DFT-r2SCAN gives the (11-20) facet of LiO (space group #187) (9.3 Å film) a calculated lowest direct band-gap energy E_dir of 2.713 eV. In experiments on bulk LiO (P63/mmc), the optical gap is 3.0 eV (powder, 295 K, UV/Vis diffuse reflectance).
DFT-HSE06 gives NaHS (space group #160) a calculated lowest direct band-gap energy E_dir of 4.340 eV.
DFT-HSE06 predicts that the (1 0 0) facet of Cu2InAlS4 (space group #121) (10.8 Å film) has a calculated lowest direct band-gap energy E_dir of 1.826 eV.
HISS+SOC gives La2O3 (space group #167) a calculated lowest direct band-gap energy E_dir of 6.153 eV. Measurements on La2O3 (C-form, Ia-3) find an optical gap of 5.6 eV (film, onset of strong absorption, UV absorption edge).
DFT-HSE06 gives the (1 0 0) facet of MgHg2S3 (space group #36) (6.1 Å film) a calculated lowest direct band-gap energy E_dir of 3.044 eV.
DFT-HSE06 gives the (1 0 0) facet of Al2PAs (space group #29) (6.8 Å film) a calculated lowest direct band-gap energy E_dir of 2.730 eV.
DFT-HSE06 gives Tl2SeCl2Br4 (space group #87) a calculated lowest direct band-gap energy E_dir of 2.704 eV.
DFT-HSE06 gives Zn3Se2Te (space group #119) a calculated lowest direct band-gap energy E_dir of 1.984 eV.
HSEsol predicts that a 2D form of WMoS4 (space group #7) (2 layers) has a calculated lowest direct band-gap energy E_dir of 2.298 eV and a hole effective mass mh* harmonically averaged over directions of 1.119 m_0. Experiment gives bulk Mo0.5W0.5S2 (alloy, 2H, P63/mmc) a smallest direct gap of 1.94 eV (80 K, reflectance spectroscopy).
DFT-HSE06 gives the (1 0 0) facet of KHg2AlS4 (space group #23) (12.8 Å film) a calculated lowest direct band-gap energy E_dir of 3.161 eV.
HSE06+D3 gives TiSn2S6 (space group #148) a calculated lowest direct band-gap energy E_dir of 1.405 eV.
N12-SX gives the (0001) facet of Cs2CeCl6 (space group #164) (6.0 Å film) a calculated lowest direct band-gap energy E_dir of 4.149 eV.
DFT-HSE06 predicts that PbBi2Po4 (space group #166) has a calculated lowest direct band-gap energy E_dir of 0.272 eV.
DFT-HSE06 predicts that the (0001) facet of Rb2HfCl6 (space group #148) (11.6 Å film) has a calculated lowest direct band-gap energy E_dir of 5.559 eV.
r²SCAN+D4 gives the (11-20) facet of CdAlSbSe (space group #160) (10.8 Å film) a calculated lowest direct band-gap energy E_dir of 1.597 eV.
DFT-HSE06 predicts that the (1 0 0) facet of Ba2OHI (space group #12) (12.2 Å film) has a calculated lowest direct band-gap energy E_dir of 4.098 eV.
DFT (LDA) gives the (1 1 0) facet of HfSeTe (space group #216) (11.0 Å film) (remark: doubtful: the gap is so narrow that the bands may be crossed or inverted) a calculated lowest direct band-gap energy E_dir of 0.026 eV.
DFT-HSE06 predicts that the (0 0 1) facet of LaO3 (space group #63) (8.3 Å film) has a calculated lowest direct band-gap energy E_dir of 2.336 eV.
DFT-HSE06 predicts that the (110) surface of InGaSb2 (space group I-42d) (13.4 Å film) has a calculated lowest direct band-gap energy E_dir of 1.144 eV. Experimentally, bulk Ga0.5In0.5Sb (alloy, F-43m) has a band gap of 0.43 eV.
HSE06+D3 predicts that a sheet of H3OBr (space group R3m) (3 layers) has a calculated lowest direct band-gap energy E_dir of 5.311 eV.
HSEsol+SOC gives the (0 1 0) facet of BiSO3F (space group #11) (14.2 Å film) a calculated lowest direct band-gap energy E_dir of 3.199 eV.
DFT-HSE06 predicts that a (010) film of TlCdSb (about 10 Å thick, with Na for the outermost Tl) has a calculated lowest direct band-gap energy E_dir of 1.159 eV.
r²SCAN+D3(BJ)-ATM gives the (11-20) facet of MgCdSeTe (space group #160) (6.6 Å film) a calculated lowest direct band-gap energy E_dir of 2.408 eV.
HSE12 predicts that Fr2NaAsBr6 (space group #225) has a calculated lowest direct band-gap energy E_dir of 3.684 eV.